DFT results

tetragonal HfPdIn2 [No. 123] by DFT-PBEsol (remark: without LO-TO splitting) => top optical phonon 167 cm-1
tetragonal In3As2P [No. 119] by DFT-PBEsol => bulk modulus 59 GPa
rhombohedral MoB2 by r²SCAN-L => volume 9 Å³/atom; vs experimental value: MoB2 (P6/mmm): volume = 8.14 Å³/atom (diffraction)
RaSrSTe [R3m] by optPBE-vdW => mean electron mass 0.43 m_e
monoclinic HfZrSe2Te2 [No. 8], -3% biaxial strain parallel to (100) by HSE06+D3(BJ) => density of states within about 0.2 eV of the Fermi level 0.160 states/eV per atom, energy relative to the unstrained cell 15.51 meV/atom, mean in-plane stress, positive in tension -3.431 GPa
hexagonal YPdP [No. 194] by OFR2 => volume 18 Å³/atom
orthorhombic Ti2VSi3 [No. 38], +0.8% biaxial strain parallel to (100) by DFT-r2SCAN => volume 14 Å³/atom
cubic V6ZnSb [No. 200] by WC (remark: doubtful: it includes the strain energy of another functional's geometry) => energy of formation -0.1 eV/atom